compound; symmetry; system; theory; remark; result; observed
tetragonal AuPt4CrP; No. 123; -; PET-OMat-S (machine-learned potential); -; bulk modulus B_0 173 GPa; -
tetragonal CoRuW2; No. 123; -; GGA-PBEsol; -; lowest ω_opt(Γ) (< 0 if imaginary) 96.87 cm^-1; -
tetragonal IrFeCaGe2; No. 119; -0.75% biaxial strain in the (100) plane; HSE; -; "density of states within about 0.2 eV of the Fermi energy 0.285 states/eV per atom; spin polarization near E_F 16.34 %; maximum site-projected spin moment 3.187 Bohr magnetons"; -
monoclinic HfCd4GeO8; No. 12; -; HSE; doubtful: it includes the strain energy of another functional's geometry; formation energy from the elements -1.74 eV per atom; -
L12 Pd3Cr; No. 221; +0.8% biaxial strain in the (001) plane; GGA-PBEsol; -; magnetization M 0.00 μB/atom; -
orthorhombic ordered BaS0.25Se0.75; No. 65; -; r²SCAN; -; "lattice parameter a 9.320 Å; unit-cell edge length b 13.18 Å; lattice constant c 4.659 Å; density 4.748 g/cm^3; average nearest-neighbor distance 3.277 Å"; -
CaPbTl2Se2Br2; R3m; -; MGGAC; -; computed electronic band gap 1.52 eV; -
monoclinic ZrSe3; No. 11; +3% biaxial strain in the (001) plane; rev-vdW-DF2; -; average volume per atom 24.9 A^3/atom; unstrained ZrSe3 (P21/m): volume 23.74 Å³/atom (diffraction)